r²SCAN+rVV10 predicts that CaMgCl4 in C2/m has a calculated energy gap of 5.7 eV.

r²SCAN+rVV10 predicts that WMoSi2 in P-3m1 has a calculated energy gap of 0.0 eV.

GGA-PBEsol predicts that the (001) surface of Fe in Fm-3m (7.3 Å film) has a calculated energy gap of 0.0 eV. Experiment gives bulk Fe (Im-3m) a band gap of 0 eV (a metal, no gap).

GGA-PBEsol gives HfTiO4 in Pc a calculated energy gap of 3.1 eV. As measured, HfTiO4 (orthorhombic, Pbcn) has an optical gap of 3.42 eV (film, annealed, indirect allowed transition, XPS Hf:Ti 0.38:0.62, optical absorption).

HSE06@PBE predicts that the (100) surface plane of ZnSnO3 in C2/m (6.3 Å slab) has a calculated energy gap of 2.2 eV. Experiment gives ZnSnO3 (phase not stated) a band gap of 3.5 eV (1e+20 carriers per cm³).

HSE03 gives ScAlB2N4 in P3m1 a calculated energy gap of 2.9 eV.

LDA gives an atomically thin sheet of MoSSe in Cm (N = 2 layers) a calculated energy gap of 1.1 eV. In the lab, MoSSe (Janus 1H monolayer, P3m1) shows an optical gap of 1.75 eV (monolayer, 77 K, photoluminescence).

GGA-PBE gives the (010) surface of TiRe in Cmmm (4.6 Å film) a calculated energy gap of 0.0 eV.

r²SCAN predicts that the (010) surface plane of TaNbP2 in Pc (14.1 Å slab) (remark: doubtful: the gap is so narrow that the bands may be crossed or inverted) has a calculated energy gap of 0.1 eV.

LDA gives Ru2P in Fm-3m a calculated energy gap of 0.0 eV.

HSE gives cubic InAs in F-43m a calculated energy gap of 0.2 eV. Experimentally, it has a band gap of 0.36 eV (sphalerite, at Γ).

rev-vdW-DF2 predicts that the (10-10) surface plane of CSi2 in P-3m1 (5.5 Å slab) has a calculated energy gap of 0.0 eV.

HSE predicts that the (11-20) surface plane of hexagonal InN (7.1 Å slab) has a calculated energy gap of 1.3 eV. As measured, bulk InN (P63mc) has a band gap of 0.7 eV (photoluminescence).

r²SCAN gives WTaC2 in P-6 a calculated energy gap of 0.0 eV.

GGA-PBE gives the (10-11) surface plane of ilmenite NaNbO3 (8.9 Å slab) a calculated energy gap of 3.8 eV. In experiments on bulk NaNbO3 (Pbcm), the band gap is 3.4 eV (approximate typical value).

HSE predicts that HfTiSi2O8 in Imm2 has a calculated energy gap of 3.6 eV.

optB88-vdW predicts that MoReS4 in Pmma has a calculated energy gap of 0.0 eV.

LDA predicts that Ga3AlN4 in Cm has a calculated energy gap of 2.3 eV. Experiment gives Ga3AlN4 (alloy, P63mc) a band gap of 3.95 eV (film, 106 nm, 300 K, spectroscopic ellipsometry).

HSE06@PBE gives the (100) surface of Ga2AlAs3 in Imm2 (6.0 Å film) a calculated energy gap of 0.8 eV.

LDA gives the (100) surface plane of CdHgZnTe3 in Imm2 (6.7 Å slab) a calculated energy gap of 1.2 eV.

GGA-PBEsol gives the (100) surface plane of Y2Ni2Al in Immm (4.1 Å slab) a calculated energy gap of 0.0 eV.

r²SCAN predicts that the (110) surface of rock-salt RbBr in Fm-3m (9.7 Å film) has a calculated energy gap of 4.6 eV. In experiments on bulk RbBr (rocksalt, Fm-3m), the band gap is 7.4 eV.

HSE06@PBE predicts that the (11-20) surface of Na3Li3Sb2 in P3m1 (5.1 Å film) (remark: doubtful: the k-mesh, or the interpolation on it, may be too coarse) has a calculated energy gap of 1.0 eV.

GLLB-SC gives the (11-20) surface plane of CdHgS2 in R3m (8.4 Å slab) a calculated energy gap of 2.2 eV.